Calculated properties

In$_5$P$_4$Sb in R3m (-3% (0001) biaxial strain, out-of-plane dimension fixed) was studied in GFN1-xTB (tight binding), where its total energy per atom referenced to zero strain equals 23.88 meV/atom and its ⟨σ$_∥$⟩ (tension positive) equals -4.891 GPa.

Within PBE, SnGe2SiO8 in P3 is found to have a lattice constant a of 5.289 angstrom, a c of 9.374 angstrom, a theoretical density of 3.072 g/cm^3 and an average distance from each atom to its closest neighbor of 1.715 angstrom.

Within r2SCAN, B$_2$SiV$_5$ in I4/mcm (+2.4% [100] uniaxial strain) is found to have a mean density of states in a window of roughly ±0.4 eV centred on E$_F$ of 0.444 states/eV per atom, a total energy per atom referenced to zero strain of 8.802 meV/atom and a uniaxial stress (tension positive) of 10.41 GPa.

Ag$_5$Ba in P6/mmm ((0001)-plane biaxial strain: +0.8%) was studied in PET-OMat-S (machine-learned potential), where its volume equals 23.7 Å^3/atom. When unstrained Ag5Ba (P6/mmm) is measured, the volume is 21.94 Å³/atom (diffraction).

CN$_2$Nb$_2$Zr in P3m1 was studied in r2SCAN, where its mean density of states in a window of roughly ±0.2 eV centred on E$_F$ equals 0.408 states/eV per atom.

Ge$_6$Si$_5$Sn in Cm (+0.5% [010] uniaxial strain) was studied in rev-vdW-DF2, where its orientationally averaged effective hole mass (harmonic average) equals 0.125 m_e.

Within BLYP+D3, Al$_2$GaInO$_6$ in R3 (6 GPa) is found to have a conduction-band effective mass of 0.29 m_e.

ZrWTe8 in P422 (+2% biaxial strain in the (110) plane) was studied in PBE, where its mean density of states in a window of roughly ±0.2 eV centred on E$_F$ equals 0.293 states/eV per atom.

Ag$_2$Al$_3$Co in P3m1 (magnetic ordering: ferromagnetic) was studied in LDA, where its computed band gap equals 0.00 eV.

AuH$_2$LiO$_2$ in Pm was studied in PBEsol, where its average distance from the Li site to its 8 nearest neighbors equals 2.333 angstrom.

C$_4$MoNbTa$_2$ in C2/m (+1.5% (100) biaxial strain, out-of-plane dimension fixed) was studied in MACE-MPA-0 (machine-learned potential), where its total energy per atom referenced to zero strain equals 11.94 meV/atom and its ⟨σ$_∥$⟩ (tension positive) equals 10.97 GPa.

Within PET-OMat-S (machine-learned potential), Mn$_2$V in P-3m1 (remark: without LO-TO splitting) is found to have a maximum zone-center phonon frequency (no LO-TO splitting) of 301 cm-1.

Within SevenNet-l3i5 (machine-learned potential), Co$_2$IrSi$_4$Ti in Pm is found to have a lowest ω$_{opt}$(Γ) (< 0 if imaginary) of 82.79 cm-1.

Within PBE, CrInMn$_4$ in P6$_3$mc is found to have a volume of 12.8 Å^3/atom.

Au$_2$O$_4$PtSn in P-3m1 was studied in PBE, where its theoretical density equals 10.34 g/cm^3 and its average distance from the Pt site to its 6 nearest neighbors equals 2.156 angstrom.

Within r2SCAN, C$_2$Ge$_4$Si$_3$Sn$_3$ in Pmm2 ((100)-plane biaxial strain: -1%) is found to have a lattice constant a of 3.824 angstrom, a cell length b of 3.839 angstrom, a c of 16.19 angstrom, a theoretical density of 5.275 g/cm^3, an average distance from each atom to its closest neighbor of 2.300 angstrom and a shortest Ge–X distance (X in the first shell) of 2.358 angstrom.